Compound, Symmetry, Case, Theory, Remark, Result, lab value
Fe6GaSn, P4/mmm, -, SevenNet-0 (machine-learned potential), -, single-crystal elastic constant C44 84.00 GPa, -
tetragonal ScAgCs2Cl6, "P4/mmm, tetragonal", -, PET-MAD-S 1.6 (machine-learned potential), -, single-crystal elastic constant C44 9.27 GPa; polycrystalline Poisson's ratio ν (Hill average) 0.264; longitudinal wave speed cL in a polycrystal 3.333 km s⁻¹; isotropic aggregate VS 1.889 km s⁻¹; ΘD (elastic) 202.0 K, -
trigonal Al2AsBi, "P3m1, trigonal", -, LDA+SOC, doubtful, single-crystal elastic constant C44 20.18 GPa; polycrystalline Poisson's ratio ν (Hill average) 0.296; longitudinal wave speed cL in a polycrystal 4.122 km s⁻¹; isotropic aggregate VS 2.219 km s⁻¹; ΘD (elastic) 247.6 K, -
NiSi2, Fm-3m, -, PBE, -, single-crystal elastic constant C44 70.00 GPa, -
tetragonal Al2NP, "P-4m2, tetragonal", on the lattice of Ga2NP, MACE-MPA-0 (machine-learned potential), -, single-crystal elastic constant C44 73.43 GPa; polycrystalline Poisson's ratio ν (Hill average) 0.264; longitudinal wave speed cL in a polycrystal 7.569 km s⁻¹; isotropic aggregate VS 4.288 km s⁻¹; ΘD (elastic) 562.2 K, -
hexagonal Ni3Mo3Ge2Si, "P-6, hexagonal", -, PET-OMat-S (machine-learned potential), -, single-crystal elastic constant C44 119.1 GPa, -
BAlAsBi, R3m, -, PET-OMat-S (machine-learned potential), -, single-crystal elastic constant C44 35.58 GPa, -
rhombohedral Pb3Si3N8, "R-3m, rhombohedral", -, PET-MAD-S 1.6 (machine-learned potential), -, single-crystal elastic constant C44 102.2 GPa; polycrystalline Poisson's ratio ν (Hill average) 0.254; longitudinal wave speed cL in a polycrystal 6.457 km s⁻¹; isotropic aggregate VS 3.710 km s⁻¹; ΘD (elastic) 540.5 K, -
tetragonal MgCs3Br5, "I4/mcm, tetragonal", -, SevenNet-0 (machine-learned potential), -, single-crystal elastic constant C44 4.84 GPa; polycrystalline Poisson's ratio ν (Hill average) 0.301; longitudinal wave speed cL in a polycrystal 1.926 km s⁻¹; isotropic aggregate VS 1.028 km s⁻¹; ΘD (elastic) 97.84 K, -
fcc gold, -, -, revPBE, -, single-crystal elastic constant C44 37.78 GPa; polycrystalline Poisson's ratio ν (Hill average) 0.413; longitudinal wave speed cL in a polycrystal 2.993 km s⁻¹; isotropic aggregate VS 1.151 km s⁻¹; ΘD (elastic) 146.6 K, "C44 = 42.4 GPa (single crystal, 300 K), Poisson's ratio = 0.42, longitudinal speed of sound = 3240 m/s (293 K, hard-drawn), transverse speed of sound = 1200 m/s (293 K, hard drawn), Debye temperature = 170 K (fcc)"
purple plague (AuAl2), Fm-3m, -, PBE, -, single-crystal elastic constant C44 51.38 GPa; polycrystalline Poisson's ratio ν (Hill average) 0.333; longitudinal wave speed cL in a polycrystal 4.615 km s⁻¹; isotropic aggregate VS 2.312 km s⁻¹; ΘD (elastic) 292.1 K, "Debye temperature = 297 K (CaF2 type, calorimetric, from 1.4-4.2 K heat capacity, low-temperature calorimetry)"
α-wolfram, -, -, PBE, -, single-crystal elastic constant C44 144.9 GPa; polycrystalline Poisson's ratio ν (Hill average) 0.287; longitudinal wave speed cL in a polycrystal 5.170 km s⁻¹; isotropic aggregate VS 2.827 km s⁻¹; ΘD (elastic) 372.1 K, "C44 = 160.7 GPa (single crystal, 300 K, adiabatic), Poisson's ratio = 0.29 (soft), longitudinal speed of sound = 5320 m/s (293 K), transverse speed of sound = 2.883 km/s (298 K, quasi-isotropic), Debye temperature = 400 K (low-temperature value)"